Nb3W2Al (P4/mmm) was studied in r2SCAN+SOC, where its density of states within about 0.2 eV of the Fermi level equals 0.566 states/eV per atom.
cubic Pd3Si (Pm-3m) (cell parameters taken from Ni3Si) was studied in PBEsol+SOC, where its density of states within about 0.2 eV of the Fermi level equals 0.257 states/eV per atom and its mean Fermi velocity equals 3.237 10⁵ m/s.
Within TPSS, WMoPt4 (P4/mmm) is found to have a density of states within about 0.2 eV of the Fermi level of 0.707 states/eV per atom.
orthorhombic VW (Cmme) was studied in LAK, where its density of states within about 0.2 eV of the Fermi level equals 0.780 states/eV per atom and its mean Fermi velocity equals 4.658 10⁵ m/s.
Within DFT-r2SCAN, hcp cobalt (P63/mmc) (under uniaxial strain of -1% in the [1-100] direction) is found to have a density of states within about 0.2 eV of the Fermi level of 0.775 states/eV per atom, a spin polarisation near the Fermi level of -67.86 %, a largest spin moment on one atom of 1.824 μB, an energy relative to the unstrained cell of 0.619 meV/atom and a uniaxial stress, positive in tension of -1.948 GPa. As measured, unstrained Co (P63/mmc) has an ordered moment of 1.71 μB (powder, for Co).
tetragonal ZrV5W2 (I4/mmm) was studied in r2SCAN+SOC, where its density of states within about 0.2 eV of the Fermi level equals 1.496 states/eV per atom.
hexagonal Y3CuIn2Al3 (P-62m) was studied in DFT-PBEsol, where its density of states within about 0.2 eV of the Fermi level equals 0.466 states/eV per atom, its shear modulus (Hill average) equals 46.28 GPa, its Young's modulus (Hill average) equals 116.2 GPa, its elastic constant C11 equals 121.7 GPa, its elastic constant C12 equals 55.57 GPa and its elastic constant C13 equals 57.56 GPa.
tetragonal CdZnGaAl2 (I4mm) was studied in DFT (LDA), where its density of states within about 0.2 eV of the Fermi level equals 0.244 states/eV per atom.
Within WC, rhombohedral BaPt2Cd (R-3m) is found to have a density of states within about 0.2 eV of the Fermi level of 0.459 states/eV per atom and a mean Fermi velocity of 6.393 10⁵ m/s.
Within optB88-vdW, orthorhombic InAlPBi (Pmc21) is found to have a density of states within about 0.2 eV of the Fermi level of 0.049 states/eV per atom.
MnGa (Pm-3m) was studied in DFT (LDA), where its density of states within about 0.2 eV of the Fermi level equals 0.849 states/eV per atom, its mean Fermi velocity equals 3.314 10⁵ m/s, its spin polarisation near the Fermi level equals -69.84 % and its largest spin moment on one atom equals 1.679 μB.
rhombohedral SrNiCu2 (R3m) was studied in DFT (LDA), where its density of states within about 0.2 eV of the Fermi level equals 0.469 states/eV per atom and its mean Fermi velocity equals 5.280 10⁵ m/s.
tetragonal WPt2 (I4/mmm) was studied in r2SCAN+SOC, where its density of states within about 0.2 eV of the Fermi level equals 0.482 states/eV per atom.
Within DFT-r2SCAN, TiNbMoSi5 (P4/mmm) is found to have a density of states within about 0.2 eV of the Fermi level of 0.697 states/eV per atom.
Within DFT (LDA), tetragonal Pt3Ni2In (P4/mmm) (cell parameters taken from Pt3Ni2Au) is found to have a density of states within about 0.2 eV of the Fermi level of 1.146 states/eV per atom, a spin polarisation near the Fermi level of -39.95 % and a largest spin moment on one atom of 0.541 μB.
orthorhombic Ca2Pd4SiGeSb2 (Amm2) was studied in DFT-HSE06, where its density of states within about 0.2 eV of the Fermi level equals 0.327 states/eV per atom.
tetragonal BaVNiP2 (I-4m2) (-0.8% biaxial strain parallel to (110)) was studied in mTASK, where its density of states within about 0.2 eV of the Fermi level equals 0.309 states/eV per atom, its spin polarisation near the Fermi level equals 17.36 % and its largest spin moment on one atom equals 1.778 μB.
Within HISS+SOC, Ti2NbAu (Fm-3m) is found to have a density of states within about 0.2 eV of the Fermi level of 0.269 states/eV per atom and a mean Fermi velocity of 2.845 10⁵ m/s.
CaLiYIn (F-43m) (on the lattice of CaLiScIn) was studied in DFT-PBEsol, where its density of states within about 0.2 eV of the Fermi level equals 0.638 states/eV per atom and its mean Fermi velocity equals 3.507 10⁵ m/s.
orthorhombic tin triphosphide (Pmm2) (cell parameters taken from SnAs3) was studied in DFT-PBEsol, where its density of states within about 0.2 eV of the Fermi level equals 0.432 states/eV per atom.
trigonal Rh2AlSi2 (P-3m1) was studied in HISS, where its density of states within about 0.2 eV of the Fermi level equals 0.176 states/eV per atom, its shear modulus (Hill average) equals 75.37 GPa, its Young's modulus (Hill average) equals 201.6 GPa, its elastic constant C11 equals 307.7 GPa, its elastic constant C12 equals 121.1 GPa and its elastic constant C13 equals 154.6 GPa.
tetragonal W2GeSi3 (P4mm) was studied in LDA (VWN), where its density of states within about 0.2 eV of the Fermi level equals 0.117 states/eV per atom.
hexagonal Cu3Zn (P63/mmc) was studied in DFT-PBEsol, where its density of states within about 0.2 eV of the Fermi level equals 0.268 states/eV per atom.
Within PBEsol+SOC, cubic MgZrAuZn (F-43m) is found to have a density of states within about 0.2 eV of the Fermi level of 0.397 states/eV per atom, a mean Fermi velocity of 5.662 10⁵ m/s, a shear modulus (Hill average) of 44.33 GPa, a Young's modulus (Hill average) of 117.6 GPa, an elastic constant C11 of 144.7 GPa and an elastic constant C12 of 97.35 GPa.
rhombohedral Mg2Cu3Ge (R-3m) was studied in DFT-HSE06, where its density of states within about 0.2 eV of the Fermi level equals 0.268 states/eV per atom.
Within PBEsol+U, cubic La3GaC (Pm-3m) is found to have a density of states within about 0.2 eV of the Fermi level of 0.783 states/eV per atom.
orthorhombic TaMo3Ni2 (Fmm2) was studied in DFT-r2SCAN, where its density of states within about 0.2 eV of the Fermi level equals 0.892 states/eV per atom.
Within DFT-HSE06, VWP2 (P-3m1) is found to have a density of states within about 0.2 eV of the Fermi level of 0.348 states/eV per atom and a mean Fermi velocity of 5.182 10⁵ m/s.
monoclinic ZrTiTe4 (C2/m) (under uniaxial strain of +2.4% in the [100] direction) was studied in HSE06+D3(BJ), where its density of states within about 0.2 eV of the Fermi level equals 0.223 states/eV per atom.
Within DFT-r2SCAN, rhombohedral NaIrF6 (R-3) is found to have a density of states within about 0.2 eV of the Fermi level of 0.681 states/eV per atom, a spin polarisation near the Fermi level of -100 % and a largest spin moment on one atom of 1.050 μB.
hexagonal Mo3Rh2Co (P-6m2) (under an applied pressure of 4 GPa) was studied in DFT-PBEsol, where its density of states within about 0.2 eV of the Fermi level equals 0.939 states/eV per atom, its spin polarisation near the Fermi level equals -9.15 % and its largest spin moment on one atom equals 0.421 μB.
Within DFT (LDA), orthorhombic Ti3WCN (Imm2) is found to have a density of states within about 0.2 eV of the Fermi level of 0.454 states/eV per atom.